DFT results

At the DFT-HSE06 level, ordered Cd0.75Zn0.25Se0.75Te0.25 in Cm (at 3 GPa) shows a volume of 27.4 Å³/atom.

At the SevenNet-l3i5 (machine-learned potential) level, MgCu2Ga in P4/mmm (remark: doubtful: it relaxed to a cell whose proportions differ from the given one's by over 8%) shows a volume of 14.2 Å³/atom.

At the DFT-PBEsol level, Zr3N2 in R-3m shows a volume of 14.2 Å³/atom.

According to r²SCAN+SOC, Sc3InAl2N6 in P3m1 has a volume of 10.6 Å³/atom.

Experiment gives HfGeO4 (I41/a) a volume of 10.34 Å³/atom (diffraction). At the BLYP level, HfGeO4 in P-421m shows a volume of 11.6 Å³/atom.

At the r²SCAN+SOC level, Sn2PbSi5 in P-42m (-1.5% uniaxial strain along [001]) shows a volume of 25.5 Å³/atom.

At the GAM level, La3SbBiAs in C2/c (at 1.5 GPa) shows a volume of 34.5 Å³/atom.

According to DFT-PBEsol, V8Pd in I4/mmm has a volume of 13.1 Å³/atom.

Experiment gives MgGa2 (P63/mmc) a volume of 19.01 Å³/atom (diffraction). At the DFT-r2SCAN level, MgGa2 in P6/mmm shows a volume of 18.1 Å³/atom.

At the DFT-PBEsol level, ordered AuInTe1.5Se0.5 in P1 shows a volume of 28.6 Å³/atom.

According to DFT-r2SCAN, Sc3Ir2In3 in P-62m has a volume of 19.7 Å³/atom.

At the DFT (LDA) level, TiNb2Mo in Fm-3m shows a volume of 16.1 Å³/atom.